Computed values

Within HSEsol, NNi<sub>2</sub>Si<sub>2</sub>Sr [#139] is found to have a DOS within ~0.4 eV of E<sub>F</sub> of 0.254 states/eV per atom.
Within WC, the Fe<sub>Cu</sub> defect (site 1 of 5) in Co<sub>3</sub>Cu<sub>5</sub>Ni<sub>2</sub> [#156] (20% Fe-doped) is found to have a DOS within ~0.4 eV of E<sub>F</sub> of 0.853 states/eV per atom, a spin polarization ratio near the Fermi energy of -55.41 %, a total magnetic moment per cell of 8.479 μ_B and a highest spin moment of any atom of 2.495 μ_B.
Within DFT (PBEsol), Al3N2P [Cmc21] is found to have a G<sub>VRH</sub> of 79.15 GPa, a VRH-averaged elastic modulus E of 202.3 GPa, a Poisson's ratio (Voigt–Reuss–Hill average) of 0.278, an empirical Vickers hardness estimate of 11.95 GPa, a longitudinal wave speed c<sub>L</sub> in a polycrystal of 9.290 km/s and a polycrystalline shear wave velocity of 5.155 km/s.
Within HSE06 hybrid DFT, CN<sub>4</sub>Sc<sub>5</sub>(0 0 1) surface [#87] (d<sub>slab</sub> = 9.0 Å) is found to have a WF of 4.40 eV.
LiO<sub>2</sub>(0 0 1) surface [#205] (d<sub>slab</sub> = 9.6 Å) was studied in DFT (PBEsol), where its surface energy σ equals -0.11 J m⁻².
Ni<sub>7</sub>Zn<sub>3</sub>(1 0 0) surface [#12] (d<sub>slab</sub> = 12.4 Å) was studied in HSE12s, where its calculated bandgap equals 0.00 eV.
A neutral Pd-on-Li antisite (next to 4 Li and 4 Pd) in Li2PdSb [F-43m] (32-atom cell) was studied in r2SCAN+SOC, where its DOS within ~0.4 eV of E<sub>F</sub> equals 0.321 states/eV per atom.
LaNNiSi(1 0 0) surface [#129] (d<sub>slab</sub> = 7.6 Å) was studied in BEEF-vdW (remark: doubtful: it includes the strain energy of another functional's geometry), where its surface energy σ equals 1.52 J m⁻².
Within HSE06 hybrid DFT, the N<sub>C</sub><sup>0</sup> defect (site 1 of 2) in CNTi<sub>2</sub> [#2] (supercell of 24 atoms) is found to have a DOS within ~0.4 eV of E<sub>F</sub> of 0.271 states/eV per atom.
Within DFT (PBEsol), the Te<sub>Cu</sub> defect in chalcopyrite AlCuS<sub>2</sub> [#122] (1 of 8 replaced) (remark: doubtful) is found to have a ΔE<sub>sub</sub> of 3.05 eV.
The Va<sub>Si</sub><sup>0</sup> defect (site 2 of 5) in Si<sub>5</sub>Sn<sub>2</sub> [#12] (Sn-rich limit, 42-atom supercell) was studied in r2SCAN meta-GGA (remark: doubtful), where its defect formation energy equals 1.90 eV.
The C<sub>N</sub><sup>0</sup> defect in AgCNO [#148] (24-atom simulation cell, with respect to the elemental phases) was studied in DFT (PBEsol), where its defect formation energy equals 0.79 eV.
The (11-20) surface of YAgAl [P-6m2] (11.4 Å film) was studied in HSE12s, where its calculated bandgap equals 0.00 eV.
Bi<sub>2</sub>HgSn<sub>2</sub> [#2] was studied in PET-OMAD-S (machine-learned potential) (remark: doubtful: it relaxed to a cell whose proportions differ from the given one's by over 8%), where its ΔH<sub>f</sub> equals 0.01 eV/atom.
Within MS0, the (001) surface of BaPt4Si4 [I4/m] (4.6 Å film) (remark: doubtful) is found to have a DOS within ~0.2 eV of E<sub>F</sub> of 0.318 states/eV per atom.
A two-dimensional crystal of PtS<sub>2</sub> [#61] (layer count 4) was studied in vdW-DF-cx, where its CBM depth below vacuum equals 4.12 eV.
Within HSE12, C<sub>4</sub>CrMo<sub>4</sub>Ta [#10] is found to have a net magnetization of 0.21 Bohr magnetons per atom.
Hf<sub>3</sub>MoRu<sub>2</sub>(1 1 0) surface [#123] (d<sub>slab</sub> = 6.8 Å) was studied in DFT (PBEsol), where its DOS within ~0.2 eV of E<sub>F</sub> equals 1.234 states/eV per atom.
Within PET-OMat-S (machine-learned potential), In<sub>2</sub>Li<sub>3</sub> [#166] is found to have a V/N of 19.0 Å3/atom. In experiments on it, the volume is 19.18 Å³/atom (diffraction).
Mg7CdGe4O16 [Cmm2] (close pair) was studied in OFR2, where its calculated widest DOS gap near the Fermi level E<sub>F</sub> equals 2.736 eV and its calculated energy of the lowest unoccupied state relative to the highest occupied state equals 2.736 eV.
The (11-20) surface of GdB2 [P6/mmm] (8.2 Å film) was studied in HSE06 hybrid DFT, where its WF equals 2.84 eV.
A neutral B vacancy (next to 1 As and 3 Sb) in B5PAs3Sb [R3m] (40-atom cell, from the pure elements) was studied in PET-OMat-S (machine-learned potential), where its defect formation energy equals -0.06 eV.
double perovskite La<sub>2</sub>MgO<sub>6</sub>Rh(0 1 0) surface (d<sub>slab</sub> = 5.6 Å) was studied in DFT (PBEsol), where its WF equals 4.88 eV.
Within r2SCAN-L, Al<sub>2</sub>GaLa<sub>5</sub> [#140] is found to have a DOS within ~0.4 eV of E<sub>F</sub> of 1.069 states/eV per atom.